## monoclinic NiAuSn6Bi2 (C2), (010)-plane biaxial strain: -0.75%
PBEsol results
density of states within about 0.2 eV of the Fermi level: 0.459 states/eV per atom
mean in-plane stress, positive in tension: -0.884 GPa

## rhombohedral SiC (R3m)
PBEsol results
volume: 10.6 Å³ per atom
experiment: SiC (P3m1): volume = 10.33 Å³/atom (diffraction)

## Ta4WCN4 (P3m1)
r2SCAN results
density of states within about 0.2 eV of the Fermi level: 0.211 states/eV per atom

## WSeTe, ultrathin sheet
PBE results
mean electron effective mass: 0.37 electron masses

## tetragonal Hg2MoO4 (I4/mmm), cell parameters taken from Hg2CrO4
WC results
density of states within about 0.2 eV of the Fermi level: 0.326 states/eV per atom

## monoclinic HfSi3O8 (C2/m)
GW (G0W0@PBE) results
theoretical smallest direct gap: 5.574 eV

## monoclinic ordered Ge0.25Si0.75 (Cm), +2% strain applied along the [001] axis
PBE results
theoretical band gap: 0.33 eV

## YFeO3 (P63/mmc), spins alternating (0001) planes
PBEsol results
largest spin moment on one atom: 3.323 μB
energy relative to the ferromagnetic start: -2.62 meV per Fe atom